DFT results

FeCoSi (C2/m)
functional: DFT (r2SCAN)
cell volume per atom: 10.7 A^3/atom

CdSnGeSbP (P1)
functional: hybrid DFT (HSE06)
cell volume per atom: 26.2 A^3/atom

rhombohedral yttrium copper selenide Y$_2$Cu$_2$Se (R-3m, no. 166)
functional: r2SCAN+D4
cell volume per atom: 20.9 A^3/atom

rhombohedral Sr-Rh-Ga compound Sr$_2$RhGa (R3m, no. 160)
functional: rev-vdW-DF2
cell volume per atom: 32.1 A^3/atom

NiAsSe (P213)
functional: DFT (r2SCAN)
cell volume per atom: 16.6 A^3/atom
expt.: volume 16.66 Å³/atom (diffraction)

K2NiF4-type Ca$_2$GeO$_4$
functional: r2SCAN0
cell volume per atom: 11.4 A^3/atom
expt.: Ca2GeO4 (Pnma): volume 14.46 Å³/atom (295 K, diffraction)

Ni5BeB2 (I4/mcm)
functional: DFT (r2SCAN)
cell volume per atom: 8.7 A^3/atom

double perovskite Sr$_2$CaTeO$_6$
functional: DFT (r2SCAN)
cell volume per atom: 13.9 A^3/atom
expt.: volume 13.91 Å³/atom (diffraction)

Sc3InO (Pm-3m)
functional: DFT (r2SCAN)
cell volume per atom: 17.4 A^3/atom

monoclinic rubidium chromium vanadium oxide RbCrV$_2$O$_7$ (P2$_1$/c, no. 14)
functional: r2SCAN+U
cell volume per atom: 15.4 A^3/atom

Ca3Zn (Cmcm)
functional: DFT (r2SCAN)
cell volume per atom: 34.3 A^3/atom

orthorhombic Ba-Au-Bi compound BaAu$_3$Bi$_3$ (Pmmn, no. 59)
functional: DFT (r2SCAN)
cell volume per atom: 28.1 A^3/atom